Simulation summary

At the r2SCAN+U level, ScMoO4 [Pbcn] shows a shear modulus of 85 GPa and a Young's modulus E of 221 GPa.
At the hybrid DFT (HSE06) level, CsAuTe [Pmma] shows an electron density-of-states effective mass (HSE06) of 0.43 m_e, an n-type Fermi surface complexity factor Nv*K* from HSE06 of 1.5, an effective mass m* of electrons along the axis of smallest mass from the HSE06 hybrid functional of 0.16 m_e, a maximum eigenvalue of the electron effective mass tensor at the HSE06 level of 0.76 m_e, a minimum same-k energy spacing from the lowest conduction band to the next near the conduction band minimum in HSE06 of 0.85 eV and an assured electron Fermi-surface complexity factor Nv*K* at the HSE06 level of 1.5.
According to hybrid DFT (HSE06), Li3BiO4 [Pnma] has a calculated smallest direct gap of 2.95 eV.
According to DFT (r2SCAN), FeB-type YPt has a formation energy per atom of -1.35 eV per atom. When YPt (Pnma) is measured, the formation enthalpy is -208 kJ/mol (powder, direct synthesis calorimetry at 1473 K).
At the DFT (r2SCAN) level, the Ba2CaWO6(112) surface [I4/m] shows a specific surface energy of 1.14 J m⁻².
At the DFT (r2SCAN) level, the Cu2MgIn2S5(501) surface [C222_1] shows a specific surface energy of 0.59 J m⁻².
According to DFT (r2SCAN), Sr4MnAs4 [P4_2/nmc] has a shear modulus of 24 GPa and a Young's modulus E of 61 GPa.
According to DFT (r2SCAN), NiNbO4 [I4_1md] has a shear modulus of 89 GPa and a Young's modulus E of 231 GPa.
According to DFT (r2SCAN), Al4GeS7 [Pmn2_1] has a shear modulus of 14 GPa and a Young's modulus E of 36 GPa.
At the DFT (r2SCAN) level, EuIr4In2Ge4 [I-42m] (remark: without scattering by electrons or spins) shows an aa component of the lattice thermal conductivity tensor at 300 K (BTE with r2SCAN force constants) of 3.47 W/mK, a κ_lat,b (300 K, BTE, r2SCAN) of 3.47 W/mK, a c-axis phonon thermal conductivity κph at T = 300 K (Boltzmann transport equation, r²SCAN meta-GGA) of 3.60 W/mK, an average LTC at 300 K excluding isotope scattering, from r2SCAN Boltzmann transport calculations of 3.53 W/mK and a lattice thermal conductivity along the most conductive direction at 300 K (BTE, r2SCAN) of 3.60 W/mK.
At the a calculation of effective masses (r2SCAN on HSE06's structure, without spin-orbit coupling) level, GaAl4Sb5 [Imm2] shows a splitting between the top two valence bands at the VBM of 0.01 eV.
At the DFT (r2SCAN) level, the (102) surface of LuZrGe4 [Amm2] shows a specific surface energy of 1.15 J m⁻².
According to r2SCAN+rVV10, the CaBi2(111) surface [Cmcm] (remark: perhaps lowered by a distortion) has a specific surface energy of 0.63 J m⁻².
According to r2SCAN+rVV10, the (221) surface of NaIn2Ga [P4/mmm] has a WF of 3.38 eV.
At the DFT-PBEsol level, YNiAl4 [Cmcm] shows a bulk modulus B0 of 99 GPa.
According to DFT (r2SCAN), Rh7B3 [P6_3mc] has a line resistivity at 8 nm linewidth and 300 K (square cross-section, r2SCAN with any spin-orbit coupling correction) of 117.1 μΩ·cm, a Drude transport lifetime τtr at T = 300 K of 7.42 fs, a phonon contribution to the resistivity at 77 K from Ziman's formula with the r2SCAN functional and any spin-orbit coupling (SOC) correction of 17.99 μΩ·cm, an intraband plasma energy at the r2SCAN level of 2.45 eV, a d ln ρe-ph/dT at T = 300 K (r2SCAN, SOC-corrected where applicable) of 0.366 % per K and a r2SCAN electrical resistivity anisotropy ratio (max/min, including any SOC correction) of 1.07.